Calculated properties

crystal, symmetry, system, method, remark, result, expt.
Ga3In3SbAs5, #25, -, r2SCAN, without LO-TO splitting, highest optical phonon frequency at Γ 241 cm⁻¹, -
RhCaN, #131, -, HSE06, -, wavenumber of the lowest-lying optical phonon at the Brillouin zone centre (negative if imaginary) 98.07 cm⁻¹, -
Cu6Pt3Ni2Co, #12, -, PBEsol, -, magnetic moment 0.2 Bohr magnetons per atom, -
Ti2Nb, #227, -, SevenNet-l3i5 (machine-learned potential), -, V/N 18 Å³ per atom, -
antimonselite (Sb2Se3), -, -1% biaxial strain in the (010) plane, SevenNet-0+D3(BJ) (machine-learned potential), without LO-TO splitting, highest optical phonon frequency at Γ 194 cm⁻¹, "unstrained Sb2Se3 (orthorhombic Pbnm, Pnma): highest zone-centre phonon = 213.3 cm⁻¹ (single crystal, Raman spectroscopy)"
Ti2CN4, #164, -, PBEsol, -, elastic tensor component C13 134.9 GPa; elastic tensor component C33 381.6 GPa; elastic tensor component C44 12.42 GPa; Poisson's ratio (Hill) 0.429; aggregate compressional wave velocity VP 7.672 km s⁻¹; S-wave velocity of the polycrystalline material 2.710 km s⁻¹, -
BaFeAsO6, P312, -, HSE06, not the ground state, maximum atom-resolved spin moment 2.726 μ_B, -
In2AlP3, P63mc, -, HSEsol, -, theoretical band gap 1.9 eV, -